Simulation summary

- tetragonal Pb2HfTiO6 [I4mm], -1% biaxial strain in the (100) plane: PBEsol (remark: doubtful) electron effective mass 0.83 m₀
- rhombohedral RuCoSi4 [R-3m]: PBE volume per atom 14.0 Å^3/atom
- rhombohedral HfZr2Ti2N5 [R3m], +1.6% biaxial strain in the (0001) plane: PBEsol volume per atom 10.9 Å^3/atom
- hexagonal platinum silicide [P6_3/mmc]: revPBE computed band gap 0.00 eV [observed: PtSi (phase not stated): band gap = 0 eV (metallic, no gap)]
- PbFCl-type yttrium oxychloride: r2SCAN volume per atom 16.9 Å^3/atom [observed: volume = 16.75 Å³/atom (diffraction)]
- trigonal Sn2GeTe3 [P-3m1], -1% uniaxial strain along [0001]: PBE volume per atom 30.7 Å^3/atom
- tetragonal In4SbAs2P [P-42m]: PBEsol theoretical density 5.446 g/cm³, avg. NN distance r_NN 2.626 angstrom, cell parameter a 6.153 angstrom, unit cell dimension c 6.136 angstrom, average In-site bond length (4 nearest neighbors) 2.663 angstrom
- Mn3SnC [Pm-3m], +1% biaxial strain in the (001) plane: LDA total magnetic moment per atom 0.65 μ_B/atom [observed: unstrained Mn3SnC (perovskite, Pm-3m): saturation moment per atom = 0.42 μB (ferromagnetic, per Mn atom)]